First-principles data

Within r2SCAN+U, Rb3FeO3 in C2/m is found to have a volume of 20.2 Å3/atom.

In the lab, N2O4 (P21/c) shows a volume of 13.54 Å³/atom (228 K, diffraction). monoclinic nitrogen tetroxide was studied in rev-vdW-DF2, where its volume equals 13.3 Å3/atom.

Within r2SCAN+U, triclinic CuVO3 in P-1 is found to have a volume of 13.1 Å3/atom.

Na3Pt4Ge4 in I-43m was studied in r²SCAN, where its volume equals 20.2 Å3/atom.

Within r2SCAN+U, NiSiO3 in C2/c is found to have a volume of 10.7 Å3/atom.

tetragonal NaLaNb4O12 in I4/mmm was studied in r2SCAN+rVV10, where its volume equals 13.5 Å3/atom.

Within PBE0, monoclinic lithium metazirconate is found to have a volume of 10.1 Å3/atom.

monoclinic Cu2HgSnTe3Se in Cm was studied in HSEsol, where its volume equals 27.9 Å3/atom.

cubic CuIn5S8 in F-43m was studied in r²SCAN, where its volume equals 22.1 Å3/atom.

Within r²SCAN, cubic Fe7Ge in Fm-3m is found to have a volume of 12.2 Å3/atom.

Within r²SCAN, tetragonal Y2NpS3 in I4/mmm is found to have a volume of 21.5 Å3/atom.

Within rev-vdW-DF2, rhombohedral Th2SI2 in R-3m is found to have a volume of 31.7 Å3/atom.